compound	space group	system	measured	functional	remark	result
La2ZnFeO6	R-3	(10-14) surface	-	DFT (r2SCAN)	-	IP 5.6 eV
Ba3Pd6Pb5	Immm, no. 71	-	-	DFT-PBEsol	-	cell volume per atom 24 Å³/atom
Pd4AuIn3	P4/mmm	-	-	G₀W₀@r2SCAN	-	excited-electron lifetime at 2 eV from one-shot GW 13.0 fs; G0W0 electron inelastic mean free path at 2 eV 13.9 nm; G0W0 electron inelastic mean free path at 5 eV 3.6 nm; G0W0 hole lifetime at 2 eV 10.8 fs; inelastic mean free path (IMFP) of 2 eV holes from G₀W₀ 2.3 nm
Y2CoSi2	C2/m, no. 12	-	-	DFT (r2SCAN)	-	cell volume per atom 19 Å³/atom
CaGeN2	I-42d, no. 122	-	-	rev-vdW-DF2	-	cell volume per atom 13 Å³/atom
ErZnAsO	P4/nmm, no. 129	-	-	full matrix elements in PBEsol, on HSE06's bands	-	mobility of electrons from a full-matrix-element calculation 140 cm²/(V s)
CoRu3	Pmmn	-	-	DFT (r2SCAN)	-	net spin moment 0.0 μ_B/atom
Hf2CN	P4/mmm, no. 123	-	-	Meep, on r2SCAN	-	polarization extinction ratio (PER) of the wire grid at 365 nm 13.2 dB; 365 nm transmittance as a wire-grid polarizer 72 %
MnCo3Ga2	Cmmm	-	-	r2SCAN, for the best-conducting or the mean polarisation	above a zero of ε1 at 0.76 eV that is too damped to count	ħω_p of the lowest plasmon (most conductive polarisation or polarisation average) 16.37 eV
white tin (tin)	-	-	resistivity = 11.5 μΩ cm (polycrystal, 273 K, handbook value)	the Boltzmann equation for a metal (on r2SCAN's electron-phonon coupling, with PBEsol's spin-orbit correction)	-	r2SCAN electron mean free path at 300 K, including any spin-orbit correction 8.6 nm; intrinsic (phonon-limited) resistivity ρ at 300 K 11.26 μΩ cm; r2SCAN square-wire resistivity ρ (w = 8 nm, T = 300 K, any SOC correction included) 13.9 μΩ cm; τ_Drude (300 K, r2SCAN, SOC-corrected where applicable) 5.5 fs; ρ_max/ρ_min over directions (r2SCAN, SOC-corrected where applicable) 1.68; phonon-limited resistivity at 300 K along the most conductive direction (r2SCAN, with any spin-orbit correction) 9.74 μΩ cm
Zr3O	P6322, no. 182	-	-	DFT (r2SCAN)	-	bulk modulus B0 141 GPa
perovskite CaRhO3	Pnma	(100) surface	-	DFT (r2SCAN)	-	work function 5.3 eV
(105) Cu2Ag3 surface	P4/nmm, no. 129	-	-	DFT (r2SCAN)	-	surface energy γ 1.1 J m-2
W6Fe7	R-3m, no. 166	-	-	Meep, on r2SCAN	-	polarization extinction ratio (PER) of the wire grid at 193 nm 17.6 dB; 193 nm transmittance as a wire-grid polarizer 35 %
Cr2SnSeO8	Cmmm, no. 65	-	-	r2SCAN+U	-	bulk modulus B0 217 GPa
TaI4 (tantalum tetraiodide)	C2/m, no. 12	-	-	r2SCAN+rVV10	-	lattice thermal conductivity κa at 300 K from r2SCAN BTE calculations 0.63 W m⁻¹ K⁻¹; lattice thermal conductivity along the b axis at 300 K (BTE, r2SCAN) 3.39 W m⁻¹ K⁻¹; κph ∥ c (300 K, BTE, r2SCAN) 0.54 W m⁻¹ K⁻¹; phonon mean free path at which the normalized cumulative κL reaches 0.5 (BTE with r2SCAN, T = 300 K) 17.3 nm; isotopically pure average lattice thermal conductivity at 300 K (r2SCAN, BTE) 1.52 W m⁻¹ K⁻¹; Γ_4ph/Γ_total of heat-carrying phonons at 300 K (r2SCAN, BTE) 11.3 %
(011) Hf2ZrZnN surface	Cmcm, no. 63	-	-	DFT (r2SCAN)	-	surface energy γ 2.0 J m-2
YAu2	I4/mmm, no. 139	-	formation enthalpy = -253.8 kJ/mol (high-temperature direct synthesis calorimetry)	DFT (r2SCAN)	-	formation energy per atom -0.9 eV per atom
(105) In4Sb3Se surface	I-42m, no. 121	-	-	r2SCAN+rVV10	perhaps lowered by a distortion	surface energy γ 0.5 J m-2
Mg2InSbO6	R3	-	Mg2InSbO6 (rhombohedral Mg3TeO6 type, R-3): density = 5.43 g/cm³ (X-ray density)	hybrid DFT (HSE06)	-	calculated lowest direct bandgap 4.57 eV; crystallographic density Dx 5.63 g cm⁻³; formation energy ΔEcp relative to the most competing phases 7 meV atom⁻¹
Ba8Mn8O21	Pm, no. 6	-	-	r2SCAN+U	-	frequency of the lowest-lying optic mode at the zone centre 59 cm^-1
BaCu2Sb2	P4/nmm, no. 129	-	-	DFT (r2SCAN)	-	net spin moment 0.0 μ_B/atom
Ba2SrTi3O9	Cmm2, no. 35	-	-	DFT (r2SCAN)	-	crystallographic density Dx 5.70 g cm⁻³; formation energy ΔEcp relative to the most competing phases 6 meV atom⁻¹; cohesive energy Ec 6.45 eV per atom
HfW7	P4/mmm	-	-	isotropic Eliashberg theory in r2SCAN	-	superconducting Tc within the isotropic approximation to Eliashberg theory 0.0 K
YRh2Zn3	P6/mmm, no. 191	-	-	DFT (r2SCAN)	-	formation energy per atom -0.6 eV per atom
Sr2Mn2O5	Pbam, no. 55	-	-	hybrid DFT (HSE06)	-	calculated band gap 3.1 eV
K2AgRhCl6	P-3m1, no. 164	-	-	r2SCAN+rVV10 with independent particles and HSE06's gap, at long wavelengths	-	static birefringence Δn (IPA) 0.030; static refractive index in the independent-particle approximation 1.84
Bi2MoO6	Pca21	-	-	r2SCAN+rVV10	-	net spin moment 0.0 μ_B/atom
BaMn2O4	P21/m, no. 11	-	-	r2SCAN+U	-	percentage of the positive CTE contribution offset by negative-Grüneisen modes at 300 K (r2SCAN+U) 0.00 %; average linear thermal expansion coefficient at 300 K from r2SCAN+U in the full quasi-harmonic approximation 14.4 ppm/K; r2SCAN+U thermoelastic relaxation strength Δ at 300 K 17.23 parts per thousand
Sc3Ni8Au	R3m, no. 160	-	-	DFT (r2SCAN)	the magnetic order is undecided	net spin moment 0.1 μ_B/atom
NbI4 (niobium tetraiodide)	Cmc21, no. 36	-	-	r2SCAN+rVV10	-	net spin moment 0.0 μ_B/atom
monticellite (calcium magnesium orthosilicate)	Pnma, no. 62	-	thermal conductivity = 3.31 W/(m K) (polycrystal, 98.3% dense, 308 K, steady state on a machined disk)	Boltzmann equation in r2SCAN	-	relative coherence contribution to the lattice thermal conductivity at 300 K (BTE, r2SCAN) 6.22 %; highest-to-lowest directional ratio of lattice thermal conductivity κl at 300 K obtained by solving the BTE with r2SCAN force constants 1.52; r2SCAN BTE phonon thermal conductivity κph in the direction of poorest heat conduction at 300 K 5.09 W m⁻¹ K⁻¹; mean fractional phonon linewidth ⟨Γ/ω⟩ at T = 300 K from r²SCAN 1.5 %; r2SCAN BTE lattice thermal conductivity at 300 K, averaged over x, y and z 6.84 W m⁻¹ K⁻¹